compound, space group, case, expt., method, remark, result
BrIIn2, Amm2, "freestanding sheet, 3-layer", -, r2SCAN+rVV10, doubtful, electron affinity χ 3.30 eV
stannite Cu2CdSnSe4, I-42m, "Sb substituting for Sn, 1 in 4", -, MACE-MPA-0 (machine-learned potential), -, ΔE_sub 0.89 eV
(11-20)-oriented CoFeNi surface, P3m1, 6.2 Å thick, -, GGA-PBEsol, -, specific surface energy 2.71 J m⁻²
(010)-oriented Ni3Pd2PtSi3 surface, Amm2, 5.3 Å thick, -, GGA-PBE, -, vacuum work function 4.62 eV
Co2SnV, Fm-3m, -, volume 13.37 Å³/atom (diffraction), GGA-PBEsol, -, atomic volume 13.1 Å3/atom
BaCd2Na4Sb4Sr, Pm, -, -, SevenNet-l3i5 (machine-learned potential), -, formation energy per atom -0.63 eV/atom
(010)-oriented Al3As3GaP surface, Cm, 4.0 Å thick, -, WC, -, calculated smallest valence-to-conduction band gap at the same k-point 2.000 eV
Pt, Fm-3m, "(111) surface, 6.8 Å film", "work function 5.85 eV (single crystal, (111) face, UPS)", GGA-PBEsol, -, vacuum work function 5.93 eV
Nb2S3Se, P3m1, "neutral vacancy on the S sublattice (V_S) (site 3 of 3), 24-atom supercell, referenced to the pure elements", -, PBE+D3(BJ), -, E_form 2.84 eV
Mo5W3, Pmmm, "neutral vacancy on the W sublattice (V_W) (next to 6 Mo and 2 W), 32-atom host supercell, W-rich regime", -, PET-OMat-S (machine-learned potential), -, E_form 3.13 eV
TiAlGa2O6, R3, -, -, optB88-vdW, -, calculated bandgap 0.00 eV
AlAs3Ga2, P3m1, -, -, HSE06@PBE, -, calculated bandgap 1.54 eV